Calculations on MgZn3Ge4O12 (C2) with LDA+U (remark: doubtful: it includes the strain energy of another functional's geometry) yield an excess enthalpy over a mechanical mixture of C2/c MgGeO$_3$ and C2/c ZnGeO$_3$ of 0.400 meV per atom.

Calculations on orthorhombic AuRbSe (Cmcm) (ε$_{biaxial}$ = +1.5%, strain plane (001)) with HSE06 yield a theoretical largest energy gap near the Fermi level of 2.663 eV and a theoretical energy gap between occupied and unoccupied states of 2.663 eV.

With r²SCAN+SOC, we obtain for the (1 0 1) tetragonal AlTh$_2$ surface (I4/mcm) (9.0 Å thick layer) a density of states N(E) averaged over approximately E$_F$ ± 0.2 eV of 1.101 states/eV per atom.

Calculations on a (10-11) film of TiO (thickness ≈ 7 Å, S substituted for the outermost O) with PBEsol yield a work function of 4.37 eV.

With PBE, we obtain for the (0001) corundum-type In$_2$S$_3$ surface (8.9 Å thick layer) a mean nearest-neighbour (NN) spacing of 2.601 Å, a film thickness (nucleus to nucleus) of 6.083 Å and a shortest interatomic distance of 2.536 Å.

Calculations on B2 PdCu (Pm-3m) with LDA yield a theoretical band gap of 0.00 eV. Experimentally, PdCu (Pm-3m) has a band gap of 0 eV (metallic, no gap).

With revPBE, we obtain for the (1 1 0) B2 MnNi surface (Pm$\bar{3}$m) (6.1 Å thick layer) (remark: doubtful: it includes the strain energy of another functional's geometry) a surface energy γ of 1.87 J/m^2.

With optB88-vdW, we obtain for a sheet of orthorhombic AgNO$_2$ (Imm2) (thickness 1 layer) an E$_{vac}$ − E$_{VBM}$ of 6.53 eV.

Calculations on a sheet of monoclinic MoWTe$_4$ (Cm) (thickness 1 layer) with LDA yield an EA of 4.05 eV.

Calculations on the (0 1 0) orthorhombic ZrHf$_3$CN surface (Amm2) (11.3 Å thick layer) with PBEsol yield a density of states N(E) averaged over approximately E$_F$ ± 0.2 eV of 0.725 states/eV per atom.

With LDA, we obtain for a sheet of InGaSe2 (P-3m1) (4 layers) an E$_{vac}$ − E$_{VBM}$ of 5.68 eV.

With r²SCAN, we obtain for a neutral vacancy on the Sb sublattice (site 2 of 2) in rhombohedral SbNiO$_3$ (R3) (40 atoms/cell) (remark: doubtful) a net magnetic moment of the simulation cell (spin only) of 0.283 Bohr magnetons and a largest local magnetic moment (spin contribution) of 1.632 Bohr magnetons.